- Cu4AlSi (#187): PBE mean density of states in a window of roughly ±0.2 eV centred on E_F 0.282 states/eV per atom
- L10 NiFe, +2% uniaxial strain along [001]: revPBE volume 11.7 Å³ per atom [observed: unstrained NiFe (P4/mmm): volume = 11.49 Å³/atom (diffraction)]
- GdGa3O6 (Cm), on the lattice of InGa3O6: PBE net magnetic moment μ 0.70 μ_B/atom
- alpha-quartz SiO2 (P3221): PBE+D3(BJ) average electronic part of the relative permittivity 2.424 [observed: electronic permittivity = 2.4 (α-quartz)]
- Fe6Co5Ni (#47), +1.5% shear strain between [010] and [100]: PBEsol mean density of states in a window of roughly ±0.4 eV centred on E_F 0.901 states/eV per atom, spin polarisation near the Fermi level -63.66 %, largest local spin magnetic moment μ_spin 2.708 Bohr magnetons, strain-induced change in total energy 1.162 meV per atom, σ_shear 2.196 GPa
- Pr5V2As6 (Pbam): PBE ΔH_f -0.99 eV atom⁻¹
- indium(III) sulfide (#166), +1.5% biaxial strain in the (0001) plane, other dimensions held: PET-OMat-S+D3(BJ) (machine-learned potential) lowest zone-center optical phonon frequency (negative if imaginary) -98.54 cm⁻¹
- Cs2PNO6 (#6), -1% biaxial strain in the (100) plane: PBEsol average electron effective mass 1.05 m0